Experiment gives Ga2O3 (R-3c) a refractive index of 2.01 (film, 269 nm, at 633 nm, spectroscopic ellipsometry). Experiment gives unstrained Ga2O3 (α, corundum, R-3c) an electronic permittivity of 3.69. alpha-Ga2O3 (R-3c) (-2.4% biaxial strain in the (0001) plane) was studied in r2SCAN meta-GGA, where its lowest ω$_{opt}$(Γ) (< 0 if imaginary) equals 164.3 1/cm, its relative permittivity ε$_{r}$ (electronic contribution, averaged over directions) equals 3.910, its n$_{avg}$ (long-wavelength limit, mean over directions) equals 1.977 and its linear birefringence (e-ray index minus o-ray index) equals 0.004.

Within MACE-MPA-0 (machine-learned potential), a sheet of Hf3Se5Te (+2.4% biaxial strain in its plane) is found to have an energy difference ΔE with respect to the unstrained lattice of 10.32 meV/atom and an average in-plane stress σ$_{2D}$ (+ tensile, − compressive) of 1.560 N/m.